Task: estimate the DFT-PBE result for rhombohedral ordered Hg0.5Zn0.5Se0.5Te0.5 in R3m, #160 (-1% [0001] uniaxial strain).
Answer: strain energy E_s 0.605 meV/atom and uniaxial stress (tension positive) -0.640 GPa

Task: estimate the PET-MAD-S 1.6 (machine-learned potential) result for rhombohedral BaHgF4 in R-3m, #166.
Answer: wavenumber of the lowest-lying optical phonon at the Brillouin zone centre (negative if imaginary) 46.47 cm-1

Experimentally, HfO2 (P21/c) has a shear modulus of 109.2 GPa (powder, sonic resonance at room temperature). Experimentally, HfO2 (phase not stated) has a Young's modulus of 220 GPa and a Poisson's ratio of 0.2.
Q: What does DFT-PBEsol give for orthorhombic HfO2 in Pbca, #61?
A: The G_H is 76.17 GPa, the aggregate Young's modulus Y (VRH) is 202.1 GPa, the polycrystalline Poisson's ratio ν (Hill average) is 0.327, the v_L (polycrystal) is 5.741 km s⁻¹ and the aggregate shear-wave velocity V_S is 2.911 km s⁻¹.

Q: What does DFT-PBE give for tetragonal NiCu in I41/amd, #141?
A: The heat of formation is 0.03 eV per atom.

Task: estimate the WC result for tetragonal ordered CdHf0.5Zr0.5O3 in P4/mmm, #123.
Answer: average volume per atom 13.6 Å3/atom

Q: What does DFT-PBEsol give for tetragonal MnFe5Ni6 in P4/mmm, #123?
A: The density is 8.883 g/cm³, the mean nearest-neighbor separation is 2.454 Å, the length of lattice vector a is 2.454 Å, the lattice constant c is 21.30 Å and the mean distance between the iron site and the 12 closest atoms is 2.475 Å.

Q: What does DFT-PBE give for orthorhombic TlInSeTe in Ima2, #46 (+2% equibiaxial strain in (010), other strain components zero)?
A: The electron effective mass is 0.45 mₑ.

Task: estimate the HSE06@PBE result for tetragonal WTeO6 in P4/mbm, #127.
Answer: calculated bandgap 1.97 eV

Task: estimate the DFT-PBEsol result for Ni2In-type Mn2Sn in P63/mmc.
Answer: (ρλ)_c 14.99 10⁻¹⁶ Ω m²

Task: estimate the MACE-MPA-0 (machine-learned potential) result for Ta3Re7 in P3m1.
Answer: wavenumber of the lowest-lying optical phonon at the Brillouin zone centre (negative if imaginary) -64.77 cm-1

Q: What does DFT (r2SCAN) give for monoclinic TiSn3S4Te4 in C2/m, #12?
A: The heat of formation is -0.49 eV per atom.

Q: What does PBE+D3(BJ) give for rhombohedral CdPtCl6 in R-3m, #166?
A: The directional harmonic mean hole mass ⟨1/m_h*⟩⁻¹ is 2.527 mₑ.

Q: What does DFT (r2SCAN) give for vacancy-ordered double perovskite Rb2WCl6?
A: The polycrystalline Poisson's ratio ν (Hill average) is 0.283, the v_L (polycrystal) is 2.612 km s⁻¹, the aggregate shear-wave velocity V_S is 1.436 km s⁻¹ and the Debye temperature from elastic constants is 157.7 K.

Measurements on unstrained HfSiO4 (I41/amd) find a volume of 10.73 Å³/atom (diffraction).
Task: estimate the DFT-PBE result for rhombohedral HfSiO4 in R-3m, #166 ((0001) biaxial strain, ε = -0.75%).
Answer: average volume per atom 23.2 Å3/atom

Task: estimate the r2SCAN+rVV10 result for hexagonal In2Ga in P-62m, #189.
Answer: near-Fermi-level density of states (DOS, window half-width ≈ 0.2 eV) 0.469 states/eV per atom

Q: What does PBE0@PBE give for rhombohedral K2BiSbO6 in R3, #146 ((10-10) biaxial strain, ε = -4.5%)?
A: The calculated bandgap is 3.58 eV.

Q: What does DFT-PBE give for trigonal Ge5C3 in P3m1, #156?
A: The average volume per atom is 14.8 Å3/atom.

Task: estimate the PET-OMat-S (machine-learned potential) result for orthorhombic Ni3Cu3Sn2 in Pmm2, #25.
Answer: heat of formation -0.08 eV per atom

Task: estimate the DFT-PBE result for tetragonal Fe3PtNi2 in P4/mmm, #123.
Answer: average volume per atom 12.3 Å3/atom

Q: What does DFT-PBE give for rhombohedral ordered AlP0.5Sb0.5 in R3m, #160 (-1% [0001] uniaxial strain)?
A: The average volume per atom is 25.1 Å3/atom.

Task: estimate the r2SCAN+rVV10 result for orthorhombic ordered Si1.5Ge0.5C in Imm2, #44 (remark: doubtful: it includes the strain energy of another functional's geometry).
Answer: heat of formation 0.08 eV per atom

Task: estimate the DFT-PBEsol result for monoclinic MnSeTe in P21/c, #14 (+1.2% [001] uniaxial strain).
Answer: average volume per atom 19.7 Å3/atom

Q: What does DFT-PBE give for NaCrSe2 in R-3m (remark: without LO-TO splitting)?
A: The highest phonon wavenumber at q = 0 (without LO–TO splitting) is 257 cm-1.

Task: estimate the DFT (r2SCAN) result for monoclinic Ba2Bi2O5 in P21/c, #14.
Answer: directional harmonic mean hole mass ⟨1/m_h*⟩⁻¹ 1.462 mₑ

Q: What does DFT-PBE give for TiGe in F-43m (remark: without LO-TO splitting)?
A: The highest phonon wavenumber at q = 0 (without LO–TO splitting) is 244 cm-1.

Q: What does DFT-PBEsol give for tetragonal LuNi2Si2 in I4/mmm, #139 (-3% equibiaxial strain in (001), other strain components zero) (remark: without LO-TO splitting)?
A: The highest phonon wavenumber at q = 0 (without LO–TO splitting) is 485 cm-1.

Task: estimate the DFT (r2SCAN) result for hexagonal W2MoTaS8 in P-6m2, #187.
Answer: near-Fermi-level density of states (DOS, window half-width ≈ 0.4 eV) 0.167 states/eV per atom

Q: What does MACE-MPA-0 (machine-learned potential) give for tetragonal ScTaO4 in P-4m2, #115?
A: The average volume per atom is 10.8 Å3/atom.

Measurements on CuIn2O4 (I4/mmm) find a volume of 13.51 Å³/atom (diffraction).
Task: estimate the DFT (r2SCAN) result for cubic CuIn2O4 in Fd-3m, #227.
Answer: average volume per atom 12.7 Å3/atom

Experimentally, unstrained Rb (bcc, Im-3m) has a density of 1532 kg/m³ (293 K).
Task: estimate the DFT-PBEsol result for body-centered cubic Rb (+2% [001] uniaxial strain).
Answer: density 1.671 g/cm³, mean nearest-neighbor separation 4.797 Å, min. Rb–1NN distance 4.797 Å, distance from Rb to its farthest first-shell neighbor 4.797 Å and mean lateral strain ε_lat -1.165 %

In the lab, MnBi (P63/mmc) shows a volume of 24.50 Å³/atom (diffraction).
Task: estimate the DFT (LDA) result for hexagonal MnBi in P63/mmc, #194.
Answer: average volume per atom 20.6 Å3/atom

Measurements on Ti (P63/mmc) find a C44 of 46.5 GPa (experimental value quoted from Landolt-Börnstein), a Poisson's ratio of 0.33 (α (hcp), 293 K), a longitudinal speed of sound of 6070 m/s, or 6.07 km/s (298 K), a transverse speed of sound of 3.1 km/s and a Debye temperature of 430 K (approximate value).
Q: What does PET-OMat-S (machine-learned potential) give for alpha-Ti in P63/mmc?
A: The single-crystal elastic constant C44 is 48.58 GPa, the polycrystalline Poisson's ratio ν (Hill average) is 0.265, the v_L (polycrystal) is 6.407 km s⁻¹, the aggregate shear-wave velocity V_S is 3.625 km s⁻¹ and the Debye temperature from elastic constants is 463.9 K.